We ran vdW-DF2 on tetragonal V2Pd5Pt (I4/mmm) (remark: not the ground state) and found that its net spin moment is 0.33 μB per atom.
We ran DSH on Sc4InYN6 (C2/m) and found that its calculated electronic band gap is 2.10 eV.
Experimentally, CN6O (Pnma) at ambient pressure has a volume of 13.58 Å³/atom (150 K, diffraction). When CN6O (Pnma) (at 4 GPa) is calculated with rVV10, the volume is 11.0 A^3/atom.
We ran r²SCAN on orthorhombic BaPtInSn2 (Imm2) ((001) biaxial strain, ε_∥ = +1.6%, ε_⊥ = 0) and found that its average DOS within approximately ±0.2 eV of the Fermi level is 0.417 states/eV per atom, its E_strained − E_unstrained is 5.868 meV atom⁻¹ and its mean in-plane normal stress in the tension-positive convention is 2.065 GPa.
As measured, Al2Te3 (hexagonal, P63mc) at ambient pressure has a band gap of 2.2 eV. When monoclinic Al2Te3 (Cc) (at a pressure of 0.5 GPa) is calculated with HSE06, the calculated minimum direct band gap is 2.283 eV.
When tetragonal Sc2RuCo (P4/mmm) is calculated with BEEF-vdW, the lowest ω_opt(Γ) (< 0 if imaginary) is 148.7 cm^-1.
We ran SevenNet-0 (machine-learned potential) on orthorhombic ZrSi2C3 (Imm2) (remark: without LO-TO splitting) and found that its top zone-centre optical mode is 777 cm^-1.
When BaS3 (P-421m) is measured, the optical gap is 2.6 eV (give or take 0.1, at room temperature, from a Tauc plot of transmittance, on a polycrystalline film). When BaS3 (P-421m) (+1.5% biaxial strain in the (001) plane) is calculated with PBEsol, the calculated minimum direct band gap is 1.308 eV.
When SrCaLa2Pt (P4/mmm) is calculated with vdW-DF-cx (remark: doubtful: it includes the strain energy of another functional's geometry), the formation energy is -0.36 eV per atom.
When triclinic BaBO3 (P1) is calculated with MACE-MPA-0 (machine-learned potential), the volume is 16.6 A^3/atom.
When cubic VRuIrGa (F-43m) (at a pressure of 1.5 GPa) is calculated with PBEsol+DMFT, the long-time d-shell moment in the paramagnet (maximum over sites) is 0.827 Bohr magnetons, the largest instantaneous d-shell magnetic moment is 1.938 Bohr magnetons and the mass enhancement m*/m is 1.713.
When monoclinic Y2Se3 (C2/m) (biaxially strained by -3% in the (001) plane) is calculated with r²SCAN (remark: without LO-TO splitting), the top zone-centre optical mode is 236 cm^-1.
When In6P5Sb (P3m1) is calculated with PET-OMat-S (machine-learned potential), the Hill-averaged shear modulus G_H is 26.26 GPa, the E_VRH is 67.46 GPa, the elastic constant C11 is 86.71 GPa, the elastic constant C12 is 36.68 GPa, the elastic constant C13 is 29.30 GPa and the elastic constant C33 is 105.6 GPa.
We ran HISS on orthorhombic Cd3STe2 (Cmc2_1) and found that its calculated minimum direct band gap is 2.068 eV.
We ran r2SCAN+D3(BJ) on rhombohedral CsBrF2 (R-3m) (biaxially strained by -0.75% in the (0001) plane) and found that its volume is 22.7 A^3/atom.
When trigonal SrCuO6I (P312) (+1.5% axial strain along [1-100] at fixed cross-section) is calculated with optB88-vdW+U, the calculated electronic band gap is 0.89 eV.